- PbCdS<sub>2</sub> (space group #8), at the lattice parameters of PbCdSe<sub>2</sub>: r2SCAN+rVV10 calculated bandgap energy 1.31 eV
- BaSrTi<sub>2</sub>O<sub>6</sub> (space group #123), -1.5% (001) biaxial strain: DFT (r2SCAN) (remark: doubtful) m<sub>h</sub>* (harmonic average over directions) 1.142 m0
- Re2Se3Te (space group P3m1): DFT (LDA) D(E) averaged from about 0.2 eV below to about 0.2 eV above E<sub>F</sub> 0.799 states/eV per atom, highest spin magnetic moment among all atomic sites 0.000 μ_B
- Ti<sub>2</sub>Sn<sub>3</sub>S<sub>10</sub> (space group #12): PBE+D3(BJ) minimum distance from S to its nearest neighbors 2.326 Å, largest S–ligand distance in the first coordination shell 2.631 Å
- Sb<sub>2</sub>FeAlO<sub>6</sub> (space group #12): DFT-PBEsol heat of formation -1.59 eV atom⁻¹
- TiIrO<sub>4</sub> (space group #65), +0.5% [001] uniaxial strain: DFT (LDA) mean atomic volume 10.3 Å³ per atom
- FeB (space group Pnma): DFT-PBEsol mean atomic volume 7.7 Å³ per atom [lab value: volume 8.23 Å³/atom (300 K, diffraction)]
- Cr<sub>4</sub>Pd<sub>2</sub>B (space group #227): DFT-PBE highest spin magnetic moment among all atomic sites 2.350 μ_B
- Li4WO4 (space group I4/m), -1% uniaxial strain along [100]: DFT-PBEsol lattice parameter c 3.240 Å, density 4.933 g/cc, average distance from each atom to its closest neighbor 1.906 Å, minimum distance from Li to its nearest neighbors 1.901 Å, largest Li–ligand distance in the first coordination shell 2.048 Å
- Hf<sub>2</sub>SiGe (space group #47): DFT-PBEsol heat of formation -0.53 eV atom⁻¹
- ZnAl<sub>2</sub>HfO<sub>6</sub> (space group #164): hybrid DFT (HSE06) calculated minimum vertical band gap 2.753 eV
- Al<sub>4</sub>TeSe<sub>2</sub>S (space group #143), +2% (0001) biaxial strain: PET-OMat-S+D3(BJ) (machine-learned potential) mean atomic volume 25.9 Å³ per atom
- PbZrO2Se (space group P4mm), +1% biaxial strain in the (100) plane: GLLB-SC (remark: doubtful) electron effective mass 0.54 m0
- SnHfSiO6 (space group P2), -1% biaxial strain in the (001) plane: HSE06@PBE calculated bandgap energy 5.16 eV
- RuAl<sub>2</sub> (space group #139): rVV10 mean atomic volume 14.2 Å³ per atom
- HfTi<sub>3</sub>MoN<sub>5</sub> (space group #160): DFT-PBEsol (remark: doubtful: it includes the strain energy of another functional's geometry) heat of formation -1.81 eV atom⁻¹